Computed values

1. (100)-oriented BiSbSe₃ surface in Pnma, d_slab = 5.8 Å: r2SCAN meta-GGA (remark: doubtful: it includes the strain energy of another functional's geometry) surface formation energy 0.08 J/m²
2. SnSi₂CGe₂ in P3m1, substitutional nitrogen on the carbon site (N_C), substitution level 1/4: BLYP+D3(BJ) (remark: doubtful: it includes the strain energy of another functional's geometry) substitution energy -1.05 eV
3. GeSiO4 in Pmn21, (100) surface, 8.4 Å film: DFT (PBEsol) electron affinity χ 5.72 eV
4. (100)-oriented FeB-type hafnium monosilicide surface in Pnma, d_slab = 6.8 Å: DFT (PBE) DOS within ~0.2 eV of E_F 0.463 states/eV per atom
5. (110)-oriented chalcopyrite cadmium germanium diphosphide surface, d_slab = 4.0 Å: r2SCAN meta-GGA ionisation energy 5.82 eV
6. Ga3Al2Sb5, (11-20) film, about 9 Å thick ({110} on the underlying cubic axes): PW91 ionisation energy 4.56 eV
7. (100)-oriented In₂AlP₂Sb surface in Imm2, d_slab = 10.5 Å: DFT (PBEsol) ionisation energy 4.93 eV
8. (101̄0)-oriented hexagonal rhodium monoboride surface, d_slab = 11.6 Å: DFT (PBEsol) vacuum work function 4.47 eV
9. PtNi₃GeSi in P3m1, substitutional palladium on the platinum site (Pd_Pt) (10-fold site), doped with 25% palladium: DFT (PBEsol) DOS within ~0.4 eV of E_F 0.485 states/eV per atom
10. zinc-blende GaAs in F-43m: GFN1-xTB (tight binding) V/N 24.1 Å³/atom; vs measured: volume = 22.59 Å³/atom (diffraction)
11. PtPdSi in F4̄3m, substitutional copper on the palladium site (Cu_Pd), substitution level 1/8: DFT (PBE) (remark: doubtful) substitution energy 0.97 eV
12. AlH3 in Pnnm, (010) surface, 11.0 Å film: DFT (PBEsol) z_max − z_min of the slab's atomic positions 10.53 Å, minimum distance between any two atoms 1.608 Å
13. WGeSi in I4mm, (110) surface, 9.3 Å film: DFT (PBE) nearest-neighbor distance averaged over all atoms 2.562 Å, z_max − z_min of the slab's atomic positions 7.380 Å, minimum distance between any two atoms 2.507 Å
14. TaC in F-43m: r2SCAN meta-GGA DOS within ~0.2 eV of E_F 0.314 states/eV per atom, mean Fermi velocity ⟨v_F⟩ 7.703 10⁵ m/s
15. MgV₂O₆ (magnesium metavanadate) in C2/m, (010) facet, d_slab = 5.2 Å: PBE+U calculated energy band gap 2.78 eV
16. cubic BaZrO3 in Pm-3m: LDA+U V/N 14.3 Å³/atom; vs measured: volume = 14.73 Å³/atom (diffraction)
17. Ti2Mo2CN3 in Imm2, (100) surface, 5.7 Å film: DFT (PBEsol) DOS within ~0.2 eV of E_F 0.388 states/eV per atom
18. ordered Ge₂.₅Si₀.₅C in R3m: GFN1-xTB (tight binding) DOS within ~0.4 eV of E_F 0.099 states/eV per atom
19. RuFe₂Co₂Ni in I4mm: DFT (PBEsol) magnetization M 1.21 Bohr magnetons per atom
20. Hf2ZrCN2 in P-3m1, (10-10) surface, 8.4 Å film: optB88-vdW vacuum work function 4.07 eV
21. CaGaAl₂As in P3m1: DFT (PBE) cell parameter a 4.229 Å, c lattice constant 7.240 Å, theoretical density 3.534 g/cm^3, nearest-neighbor distance averaged over all atoms 2.655 Å, minimum distance between any two atoms 2.537 Å
22. (112̄0)-oriented BaNa₂S₂ surface in P3̄m1, d_slab = 13.6 Å: DFT (PBE) calculated min. direct gap 2.522 eV
23. (100)-oriented ordered Cd₀.₅Zn₀.₅O surface in Pmn2₁, d_slab = 10.2 Å: HSE06@PBE electron affinity χ 5.01 eV
24. CdSiMoO₆ in P312, neutral molybdenum self-interstitial (Moᵢ), 27-atom supercell: DFT (PBE) (remark: doubtful: the moment doesn't fit the electron count, so bands are partly filled on this k-mesh) M_tot per cell 2.311 Bohr magnetons, maximum atom-resolved spin moment 1.717 Bohr magnetons